Calculated properties

compound	space group	system	measured	method	remark	highest zone-center phonon [cm⁻¹]
CrB-type HfPt	-	-	-	r2SCAN meta-GGA	without LO-TO splitting	157
antifluorite Mg2Sn	Fm-3m, #225	-	highest zone-centre phonon 221 cm⁻¹ (antifluorite, ceramic, 300 K, Raman spectroscopy)	DFT (PBE)	without LO-TO splitting	208
Cd6S5Te	P3m1	-	-	DFT (PBEsol)	without LO-TO splitting	295
Pb4CGe3	Amm2	-	-	DFT-LDA	without LO-TO splitting	431
rock-salt AgBr	-	-	highest zone-centre phonon 79 cm⁻¹ (290 K, far-infrared reflection)	r2SCAN meta-GGA	without LO-TO splitting	83
B2 MgAu	Pm-3m	-3% biaxial strain in the (111) plane	-	PET-OMat-S (machine-learned potential)	without LO-TO splitting	223
rhombohedral ordered Ga0.5Al0.5Sb	R3m, #160	-2.4% biaxial strain in the (0001) plane	-	PET-OMAD-S (machine-learned potential)	without LO-TO splitting	324
rutile (TiO2)	-	+2% uniaxial strain along [001], other dimensions held	unstrained TiO2 (P42/mnm): highest zone-centre phonon 828 cm⁻¹ (300 K, polarised Raman)	GFN1-xTB (tight binding)	without LO-TO splitting	654